Ir was studied in DFT (PBE), where its volume equals 14 A^3/atom. In the lab, Ir (Fm-3m) shows a volume of 14.15 Å³/atom (diffraction). Within vdW-DF-cx, CuC2N2S2 (P-1, triclinic) (biaxially strained by -1% in the (010) plane) is found to have a volume of 16 A^3/atom. Experiment gives unstrained CuC2N2S2 (P-1) a volume of 17.25 Å³/atom (300 K, diffraction). Within PET-MAD-S 1.6 (machine-learned potential), the lithium zinc telluride Li2Zn3Te4 (P-43m, cubic) (biaxially strained by +0.8% in the (111) plane) is found to have a volume of 27 A^3/atom. B2 SrCd was studied in DFT (r2SCAN), where its volume equals 33 A^3/atom. When it is measured, the volume is 32.07 Å³/atom (diffraction). the strontium aluminum lead oxide SrAl2PbO6 (Imm2, orthorhombic) was studied in DFT (PBE), where its volume equals 11 A^3/atom. Within DFT (PBE), TaSbS8 (P422, tetragonal) is found to have a volume of 22 A^3/atom. MgGeAs2 (R-3m, rhombohedral) was studied in DFT (PBEsol), where its volume equals 20 A^3/atom. Within MACE-MPA-0 (machine-learned potential), I2O5 (P21/c, monoclinic) (biaxially strained by +3% in the (010) plane) is found to have a volume of 18 A^3/atom. SnGeS2 (Cc, monoclinic) was studied in rev-vdW-DF2, where its volume equals 23 A^3/atom. Ga2BSb3 (P3m1) (at 1.5 GPa) was studied in DFT (PBE), where its volume equals 25 A^3/atom. Within rev-vdW-DF2, GeSi3C6 (R3m, rhombohedral) is found to have a volume of 10 A^3/atom. rock-salt CaS (biaxially strained by -0.75% in the (001) plane) was studied in optB88-vdW, where its volume equals 23 A^3/atom. When unstrained CaS (Fm-3m) is measured, the volume is 23.03 Å³/atom (diffraction). Ba2OTe (P3m1) (at 1.5 GPa) was studied in DFT (PBE), where its volume equals 38 A^3/atom. As measured, Ba2OTe (P4/nmm) at ambient pressure has a volume of 31.49 Å³/atom (200 K, diffraction). Within EAM (force field), the Pt-Ag-Cu compound PtAgCu2 (R3m, rhombohedral) is found to have a volume of 14 A^3/atom. the hafnium zirconium titanium silicide HfZr2TiSi4 (Pm, monoclinic) (biaxially strained by +3% in the (001) plane) was studied in vdW-DF2, where its volume equals 18 A^3/atom. Within PET-OMAD-S (machine-learned potential), the zirconium titanium silicide ZrTi7Si8 (Amm2, orthorhombic) is found to have a volume of 15 A^3/atom. the potassium arsenide KAs (P212121, orthorhombic) (pressurized to 3 GPa) was studied in PET-OMAD-S (machine-learned potential), where its volume equals 27 A^3/atom. Measurements on KAs (P212121) at ambient pressure find a volume of 31.13 Å³/atom (293 K, diffraction). CoPtCu (P3m1) was studied in DFT (PBEsol), where its volume equals 13 A^3/atom. Within PET-MAD-S 1.6+D3(BJ) (machine-learned potential), the indium gallium aluminum arsenide InGaAlAs3 (P3m1, trigonal) is found to have a volume of 24 A^3/atom. the Mo-Ag compound Mo5Ag (P2/m, monoclinic) (under uniaxial strain of -2% in the [001] direction) was studied in DFT (PBE), where its volume equals 16 A^3/atom. Within PET-OMAD-S (machine-learned potential), the Cu-Al-Ga compound Cu6AlGa (Pmm2, orthorhombic) (pressurized to 10 GPa) is found to have a volume of 11 A^3/atom. Within DFT (r2SCAN), K2SnGeCl6 (Pm, monoclinic) is found to have a volume of 30 A^3/atom. Within DFT (PBE), GaAl2P2As (Imm2, orthorhombic) is found to have a volume of 22 A^3/atom. Within CHGNet 0.3.0 (machine-learned potential), GaBAs2 (R3m, rhombohedral) (biaxially strained by -1% in the (10-10) plane) is found to have a volume of 18 A^3/atom.